With EAM (force field), we obtain for Ta (space group Im-3m) a cell volume per atom of 18.0 A^3/atom. As measured, it has a volume of 18.01 Å³/atom (diffraction).

Calculations on TiNbSi4 (space group #38) with MACE-MPA-0 (machine-learned potential) yield an isotropic shear modulus μ (Hill approximation) of 91.88 GPa and an aggregate Young's modulus Y (VRH) of 231.1 GPa.

Calculations on Au2AsPO8 (space group C2) with PBEsol+D3 yield a computed direct band gap of 1.583 eV.

Calculations on tetragonal rutile tin(IV) oxide (ε_biax = -2.4% in the (110) plane) with LAK yield a cell volume per atom of 11.8 A^3/atom. Measurements on unstrained SnO2 (P42/mnm) find a volume of 11.92 Å³/atom (diffraction).

Calculations on Nd5Fe6Bi18 (space group #216) with PBE yield an a of 14.65 Å.

Calculations on magnesium monoxide (space group #225) with PBEsol+D3 yield an electron effective mass m* of 0.33 mₑ.

Calculations on MnFe2Ni9 (space group #65) with MACE-MPA-0 (machine-learned potential) yield an isotropic shear modulus μ (Hill approximation) of 101.0 GPa, an aggregate Young's modulus Y (VRH) of 259.9 GPa, a VRH Poisson's ratio of 0.287, a v_L (polycrystal) of 6.290 km s⁻¹, a polycrystalline shear wave velocity of 3.437 km s⁻¹ and a Debye temperature derived from elastic moduli of 509.3 K.

Calculations on TiZr3O8 (space group #47) with r2SCAN yield a D_calc of 5.896 g cm⁻³, an avg. NN distance r_NN of 2.140 Å, an a of 3.565 Å, a lattice constant b of 5.021 Å, a unit-cell edge length c of 7.073 Å and a mean distance d_avg of the 8 nearest atoms from the Ti site of 2.124 Å.

Calculations on zirconium sulfocarbide MAX phase with LAK (remark: doubtful: it includes the strain energy of another functional's geometry) yield a formation enthalpy of -1.49 eV per atom.

Calculations on VPtTe4 (space group #10) (ε_biax = +1.2% in the (001) plane) with PBEsol yield a total magnetic moment per atom of 0.26 μ_B/atom.

With PBE, we obtain for Al3B5Ge (space group #38) a density of electronic states g(E) within roughly 0.2 eV on either side of the Fermi level of 0.194 states/eV per atom.

With PBEsol, we obtain for Mg2HgZnS4 (space group #8) a reciprocal of the direction-averaged inverse hole effective mass of 0.757 mₑ.

With PBE, we obtain for SiGe (space group #26) an a of 3.969 Å, a lattice constant b of 5.604 Å, a unit-cell edge length c of 11.92 Å, a D_calc of 3.786 g cm⁻³, an avg. NN distance r_NN of 2.404 Å and a min. NN distance for Si of 2.375 Å.

Calculations on 1T-tantalum disulphide (space group #164) with PBE+D3(BJ) yield a cell volume per atom of 18.5 A^3/atom. Measurements on TaS2 (Fmm2) find a volume of 35.06 Å³/atom (diffraction).

With PBE, we obtain for zincblende tin monocarbide a computed direct band gap of 0.622 eV.

Calculations on PtCo3GeSi3 (space group #6) with PET-OMat-S (machine-learned potential) yield a wavenumber of the lowest-lying optical phonon at the Brillouin zone centre (negative if imaginary) of 102.2 cm^-1.